Compound, Symmetry, Case, Functional, Remark, Result, measured
chalcopyrite AlCuS2, -, (001) plane strained biaxially by -1%, DFT-r2SCAN, doubtful, me* 0.30 m₀, "unstrained AlCuS2 (I-42d): electron mass 0.12 m_e (single crystal, exciton reflectivity analysis)"
monoclinic O9P2Ti2, "P21/c, No. 14", [010] axis strained uniaxially by -1.6%, MACE-MPA-0 (machine-learned potential), -, atomic volume 16 Å^3/atom, unstrained O9P2Ti2 (P-1): volume 14.88 Å³/atom (diffraction)
trigonal BiCl6MgRb, "P312, No. 149", -, DFT-PBEsol, -, n at 193 nm 1.253; k (193 nm) 0.544; zero-frequency electronic refractive index (directional average) 1.724; signed birefringence (nε − nω) -0.155, -
CsMnI3, Pm-3m, -, DFT-PBEsol, -, magnetization M 0.0 μB/atom, -
trigonal Cd2Mg4Se3Te3, "P3m1, No. 156", -, DFT-HSE06, -, heat of formation -1.0 eV atom⁻¹, -
rhombohedral Cd3S2Sn2Te3, "R3m, No. 160", -, DFT-PBEsol, -, heat of formation -0.3 eV atom⁻¹, -
B6Sb, R-3m, -, DFT-PBEsol, -, me* 0.22 m₀, -
Ga3In4As4Sb3, R3m, at 4 GPa, DFT-r2SCAN, -, atomic volume 27 Å^3/atom, -
trigonal Bi3Co2La9Ni, "P-3m1, No. 164", [1-100] axis strained uniaxially by +1.2%, DFT-PBEsol, -, atomic volume 29 Å^3/atom, -
tetragonal FeGe2, "I4/mcm, No. 140", [001] axis strained uniaxially by -0.75%, DFT-r2SCAN, -, density of states within about 0.2 eV of the Fermi energy 0.399 states/eV per atom; spin polarization around the Fermi energy -7.26 %; max. atomic spin moment ms 1.953 μ_B; strain energy 0.687 meV per atom; σ_uniaxial (tensile > 0) -1.941 GPa, "unstrained FeGe2 (tetragonal Al2Cu type, I4/mcm): ordered moment 1.2 μB (for Fe)"
α-cristobalite SiO2, P41212, +4.5% shear strain between [001] and [110], DFT-r2SCAN, -, orientationally averaged effective hole mass (harmonic average) 1.887 m₀; strain energy 6.937 meV per atom; shearing stress (τ) 3.412 GPa, -
monoclinic CdO7Si2Zr, "C2, No. 5", -, vdW-DF, doubtful: it includes the strain energy of another functional's geometry, heat of formation -2.7 eV atom⁻¹, -